| Crystal | Symmetry | Case | Functional | Remark | Result | experiment |
|---|---|---|---|---|---|---|
| MnP-type NiSi | Pnma | +2.25% uniaxial strain along [010] | r2SCAN meta-GGA | - | lattice constant a 5.051 Å; lattice constant b 3.442 Å; lattice constant c 5.498 Å; density 6.031 g/cm³; mean distance to the nearest neighbour 2.264 Å; shortest distance from Ni to its first shell of neighbours 2.264 Å | NiSi (Pnma): a = 5.173, b = 3.338, c = 5.605 Å (diffraction, on the paper's own axes); unstrained NiSi (B31 (MnP type), Pnma): density = 5.86 g/cm³ |
| LiY$_2$O$_3$H | Immm, no. 71 | - | MACE-MPA-0 (machine-learned potential) | - | formation energy -2.66 eV/atom | - |
| ordered TaAs$_{0.4}$P$_{0.6}$ | P$\bar{6}$m2, no. 187 | - | DFT (PBEsol) | - | elastic constant C33 420.6 GPa; elastic constant C44 206.9 GPa; Poisson's ratio (Hill average) 0.242; longitudinal speed of sound in a polycrystal 5.616 km/s; transverse speed of sound in a polycrystal 3.278 km/s; elastic Debye temperature 429.0 K | - |
| SnPb4S2Se3 | Imm2 | - | HSE06 hybrid DFT | doubtful | mean electron effective mass 0.14 m_e | - |
| PbSiCSn | R3m, no. 160 | - | MS2 | doubtful: it includes the strain energy of another functional's geometry | formation energy 0.69 eV/atom | - |
| ordered Hf$_{0.5}$Zr$_{0.5}$V$_5$ | C2/m, no. 12 | biaxial ε$_∥$ = -0.8%, (001) plane | r2SCAN meta-GGA | - | lattice constant a 8.915 Å; lattice constant b 6.118 Å; lattice constant c 6.854 Å; density 7.321 g/cm³; mean distance to the nearest neighbour 2.525 Å; shortest distance from Zr to its first shell of neighbours 2.703 Å | - |
| BeF$_2$ | I$\bar{4}$2d, no. 122 | - | B1WC | - | volume 13.3 Å³/atom | BeF2 (P6222): volume = 12.43 Å³/atom (diffraction) |
| Heusler ScPd$_2$Sn | - | +3% strain applied along the [001] axis | r2SCAN meta-GGA | - | calculated band gap 0.00 eV | unstrained ScPd2Sn (Fm-3m): band gap = 0 eV (a metal, no gap) |
| Mg2AlSi | Amm2 | - | r²SCAN-L | - | calculated band gap 0.00 eV | - |
| SrAg$_2$Se$_2$ | P$\bar{3}$m1, no. 164 | - | SevenNet-0 (machine-learned potential) | without LO-TO splitting | highest zone-center phonon frequency 150 cm-1 | - |
| AlNbO$_4$ | Cmmm, no. 65 | -3% strain applied along the [100] axis | r2SCAN meta-GGA | - | calculated smallest direct gap 1.972 eV | - |
| alpha-TiPt | - | biaxial ε$_∥$ = +2%, (001) plane | r2SCAN meta-GGA | - | longest distance from Ti to its first shell of neighbours 3.036 Å; strain normal to the (001) plane -1.486 % | - |